Computed values

Crystal, Symmetry, Case, experiment, Theory, Cell volume per atom [Å³ per atom]
cadmium gallium selenide (CdGa2Se4), P-42m, -, CdGa2Se4 (I-4): volume = 25.28 Å³/atom (diffraction), DFT (PBEsol), 25
sodium manganese chloride (NaMnCl3), R-3, -, volume = 23.36 Å³/atom (diffraction), HSE06 hybrid DFT, 24
TiNiCuAl intermetallic, F-43m, +1% biaxial strain in the (001) plane, -, r2SCAN+rVV10, 13
calcium zirconium nitride (CaZrN2), R-3m, at 3 GPa, -, DFT (PBEsol), 13